crystal, symmetry, case, experiment, theory, remark, magnetization M [μ_B/atom]
trigonal CCrFeN, P3m1, "superlattice, 4/4 stacking", -, PBE, -, 0.74
monoclinic B₄CoFe₂Mn, Pm, "superlattice, 1/1 stacking", -, RPBE, -, 0.55
hexagonal CoFe₂Ni, P-6m2, -, -, revPBE, -, 1.85
tetragonal ordered ScTa₀.₅Nb₀.₅RuFe, P4mm, "superlattice, 1/1 stacking", -, r2SCAN, -, 0.07
Bi₂MnTe₄, -, "atomically thin sheet, untwisted bilayer, Te over a subsurface Te site of the other layer", -, r2SCAN+rVV10, -, 0.71
CsVI3, P63/mmc, -, -, r2SCAN+rVV10, -, 0.60
Ta4MoWCo2, P4/mmm, 1 + 1 superlattice, -, PBEsol, -, 0.25
tetragonal CaFeO₂, P4/mmm, -, -, r2SCAN, -, 0.86
FeCoNi, P3m1, -, "Fe0.3333Co0.3333Ni0.3333 (alloy, Fm-3m): saturation moment per atom 1.7 μB (5 K, SQUID magnetometry)", PBEsol, -, 1.55
rhombohedral CoO₃Ru, R3c, -, -, PBE, not the ground state, 0.46
trigonal Gd₂LaO₆Y, P3m1, "superlattice, 1/1 stacking", -, PBEsol, -, 1.40
orthorhombic CrFeTe₂, Pmma, "superlattice, 1/1 stacking", -, r2SCAN, not the ground state, 1.56